Simulation summary

r²SCAN gives CaFeGe2 (space group Cmcm) a unit-cell edge length a of 4.378 angstrom, a lattice constant b of 17.23 angstrom, a cell length c of 4.108 angstrom, a density of 5.170 g/cc and an average nearest-neighbor distance of 2.580 angstrom. HSE06 gives Mg2HfZrN4 (space group P2/m) (-1% isotropic strain within the (001) plane) a unit-cell edge length a of 5.381 angstrom, a lattice constant b of 3.161 angstrom, a cell length c of 5.539 angstrom, a density of 7.003 g/cc, an average nearest-neighbor distance of 2.211 angstrom and a shortest center-to-vertex distance in the Zr coordination polyhedron of 2.198 angstrom. PBEsol+SOC predicts that Cs2RhF6 (space group P-3m1) has a largest local magnetic moment (spin contribution) of 0.563 Bohr magnetons and a largest orbital moment magnitude on any atom of 0.361 Bohr magnetons. HSEsol gives rock salt indium arsenide (in the InP lattice) a density of states within about 0.2 eV of the Fermi energy of 0.411 states/eV per atom, a mean Fermi speed of 9.774 10⁵ m/s, an isotropic shear modulus μ (Hill approximation) of 43.71 GPa, a Hill Young's modulus EH of 117.5 GPa, a C11 of 252.7 GPa and a C12 of 61.34 GPa. As measured, unstrained InAs (F-43m) has a shear modulus of 30.5 GPa (isotropic average) and a Young's modulus of 74 GPa. mBEEF gives Ba2CaNb3O9 (space group P-3m1) a density of states within about 0.4 eV of the Fermi energy of 0.251 states/eV per atom. r²SCAN predicts that Sc2Ag2Cu2InSn (space group P-4m2) has a volume per atom of 18 A^3/atom. LDA predicts that C4H8N10O8 (space group P-1) ((010) plane strained biaxially by +1.6%, remaining dimensions unchanged) has a computed energy band gap of 2.6 eV. rev-vdW-DF2 gives manganese ditelluride (space group R-3m) a volume per atom of 25 A^3/atom. Experimentally, MnTe2 (Pa-3) has a volume of 27.89 Å³/atom (diffraction). PBEsol predicts that CoAuCu4 (space group Pmmm) has an E_f of 0.1 eV per atom. MACE-MPA-0 (machine-learned potential) gives barium squarate (space group I4_1/amd) a volume per atom of 17 A^3/atom. As measured, BaC4O4 (I4/mcm) has a volume of 13.94 Å³/atom (diffraction). r²SCAN predicts that PbZn4S2Te3 (space group Cm) (in the CdZn4S2Te3 lattice) has a hole effective mass (harmonic mean over directions) of 0.943 m0. r²SCAN gives LaGa6Al (space group P4/mmm) (+2% axial strain in the [110] direction) (remark: doubtful) a density of states within about 0.2 eV of the Fermi energy of 0.350 states/eV per atom and a strain energy per atom of -0.807 meV atom⁻¹. r²SCAN predicts that Ga2AlN2P (space group P3m1) has a density of states within about 0.2 eV of the Fermi energy of 0.058 states/eV per atom. HSEsol predicts that ordered Zn0.75Hg0.25Se (space group Pmm2) has a computed energy band gap of 1.4 eV. PBEsol gives GaAlAsSb (space group Pmc21) a Debye characteristic temperature from elastic data of 298.3 K. PBEsol gives LiMgLa2Ru2Si4 (space group C222) (-1.5% isotropic strain within the (001) plane) a computed energy band gap of 0.0 eV. r²SCAN predicts that Mg2NbN3 (space group C2/c) has a computed energy band gap of 1.7 eV. MS2 predicts that indium selenide chloride (space group P3m1) (remark: doubtful) has a hole effective mass (harmonic mean over directions) of 0.493 m0. HSE06 predicts that Cd2Al2O5 (space group R3m) has a volume per atom of 12 A^3/atom. MEAM (force field) predicts that PtNi7 (space group P-6m2) has a volume per atom of 12 A^3/atom. SevenNet-0 (machine-learned potential) gives HfZrW2C2N2 (space group C2/m) an E_f of -0.6 eV per atom. EAM (force field) gives Ti5Co4Al (space group P4/mmm) (-3% biaxial strain in the (110) plane, other dimensions held) (remark: doubtful: it relaxed to a cell whose proportions differ from the given one's by over 8%) a strain energy per atom of 25.39 meV atom⁻¹ and an average in-plane normal stress (+ tensile, − compressive) of -9.893 GPa. PBEsol predicts that NiCo2 (space group Fd-3m) has a total magnetic moment per atom of 1.4 Bohr magnetons per atom. PBEsol predicts that Cs2InCl5 (space group P4/mmm) has a CBM effective mass of 0.62 m0. LDA predicts that Ta2MoSe4Te2 (space group P3m1) (remark: doubtful: it includes the strain energy of another functional's geometry) has an E_f of -0.6 eV per atom. MS2 predicts that ZrNi2Cu (space group I4/mmm) (in the ZrPd2Cu lattice) has a density of states within about 0.2 eV of the Fermi energy of 0.474 states/eV per atom, a mean Fermi speed of 4.091 10⁵ m/s and a largest local magnetic moment (spin contribution) of 0.000 Bohr magnetons. r2SCAN+D3(BJ)-ATM gives C5H11NO5 (space group Cc) (P = 6 GPa) a volume per atom of 7 A^3/atom. Experiment gives C5H11NO5 (Cc) at ambient pressure a volume of 8.36 Å³/atom (122 K, diffraction). PBEsol gives Pt2Si3 (space group P-3m1) a volume per atom of 16 A^3/atom. r2SCAN+rVV10 gives Cr2Pd3Pt5 (space group Pm) (FM) a density of states within about 0.2 eV of the Fermi energy of 1.172 states/eV per atom, a spin polarization near the Fermi level of 48.67 % and a largest local magnetic moment (spin contribution) of 3.278 Bohr magnetons. r²SCAN predicts that La4CoBi2 (space group P2_1/m) has a minimum distance from Bi to any other atom of 2.757 angstrom. vdW-DF2 predicts that Nb2MoTe6 (space group C2/m) has an E_f of -0.3 eV per atom. PBEsol gives silver indium selenide (space group P4_2/m) (-1% axial strain in the [100] direction) (remark: doubtful) a hole effective mass (harmonic mean over directions) of 0.750 m0.